Simulation summary

- GaAl2BP4 in No. 25: RS-DDH calculated smallest direct gap 1.591 eV
- ordered Si0.5Sn0.5 in No. 186, (0001) in-plane biaxial strain of +2%: HSE calculated smallest direct gap 0.518 eV, energy relative to the unstrained cell 10.03 meV/atom, mean in-plane stress, positive in tension 2.866 GPa
- TiPtSi in F-43m: HSE calculated smallest direct gap 2.665 eV
- anatase TiO2 in I41/amd: HSE calculated smallest direct gap 3.971 eV [experiment: smallest direct gap = 3.5 eV (anatase)]
- Mg2HgO3 in P-6m2: M11 calculated smallest direct gap 5.930 eV
- ordered Cd0.4Mg0.6S0.4Te0.6 in No. 160: PBE0 calculated smallest direct gap 2.161 eV
- ordered AlP0.2Sb0.8 in No. 160, at p = 4.5 GPa: HSE calculated smallest direct gap 1.052 eV
- Na2RbPS4 in I-42m: GGA-PBEsol calculated smallest direct gap 2.534 eV
- Cs2Cd2SSe2 in C2/m, -1% biaxial strain in the (100) plane: HSE calculated smallest direct gap 2.325 eV, energy relative to the unstrained cell 0.824 meV/atom, mean in-plane stress, positive in tension -0.392 GPa
- wurtzite ZnTe in No. 186, at p = 2 GPa: HSEsol calculated smallest direct gap 2.317 eV [experiment: ZnTe (P63mc): band gap = 2.3 eV (nanostructure, micro-photoluminescence of single nanowires at room temperature)]
- LaSc2LuO6 in No. 156, lattice parameters set to LaY2LuO6 values: LDA calculated smallest direct gap 3.301 eV
- Mg3ZnO4 in P3m1: mBEEF calculated smallest direct gap 2.928 eV
- CaZn3SeTe3 in No. 160, (0001) in-plane biaxial strain of -0.8%: HSE calculated smallest direct gap 2.259 eV
- AsSeBr in P21/m, on the lattice of AsSeCl: rVV10 calculated smallest direct gap 1.022 eV
- NaAg3ZrS4 in No. 215: HSE calculated smallest direct gap 2.980 eV
- ordered Hg0.75Zn0.25S in No. 215: HSE calculated smallest direct gap 1.038 eV
- BaZnO2 in No. 63, (001) in-plane biaxial strain of -1.5%: M06-SX calculated smallest direct gap 4.367 eV
- Al3P2As in P3m1, +2.25% biaxial strain in the (0001) plane, other dimensions held: HSE calculated smallest direct gap 2.993 eV
- ordered Cs0.5Rb0.5PbCl3 in No. 31, lattice parameters set to CsRbPb2Br6 values: HSE calculated smallest direct gap 4.506 eV
- ordered In0.5Al0.5Sb in No. 156, (0001) in-plane biaxial strain of -2.25%: r2SCAN0 calculated smallest direct gap 1.975 eV
- full-Heusler TaFe2Al, +2.4% (110) biaxial strain, out-of-plane dimension fixed: HSE12s calculated smallest direct gap 1.672 eV
- ordered PbS0.5Se0.25Te0.25 in No. 119, at p = 1 GPa: HISS calculated smallest direct gap 0.515 eV
- CsAuMgTe2 in Cmme, +1.5% biaxial strain in the (010) plane: HSE calculated smallest direct gap 3.275 eV, energy relative to the unstrained cell 1.292 meV/atom, mean in-plane stress, positive in tension 0.361 GPa
- HgNO2 in P21/c, at 1.5 GPa: HSE06+D3(BJ) (remark: doubtful: it relaxed to a cell whose proportions differ from the given one's by over 8%) calculated smallest direct gap 3.369 eV
- sphalerite-type CdSe, (110) in-plane biaxial strain of +2.4%: HSE calculated smallest direct gap 1.294 eV [experiment: unstrained CdSe (zincblende, F-43m): band gap = 1.7 eV (300 K)]
- In2Te5 in No. 12: rVV10 calculated smallest direct gap 0.756 eV
- ordered SrSe0.8Te0.2 in No. 71, +1.2% strain applied along the [001] axis: HSE calculated smallest direct gap 2.920 eV
- BiNbO4 in No. 13, lattice parameters set to InNbO4 values: r²SCAN calculated smallest direct gap 2.433 eV [experiment: BiNbO4 (P-1): optical gap = 3.36 eV (at an unstated temperature, by diffuse reflectance, on a polycrystal)]
- SrLaAsS in R3m, +3.6% shear strain between [11-20] and [0001]: HSE calculated smallest direct gap 1.624 eV
- Sc2C3N6 in No. 12: AM05 calculated smallest direct gap 2.099 eV
- ordered Cd0.5Hg0.5Te0.5Se0.5 in No. 8: B1WC calculated smallest direct gap 0.522 eV
- Bi2O2S in P-3m1, +2% biaxial strain in the (0001) plane, other dimensions held: HSE calculated smallest direct gap 2.774 eV, energy relative to the unstrained cell 9.817 meV/atom, mean in-plane stress, positive in tension 4.200 GPa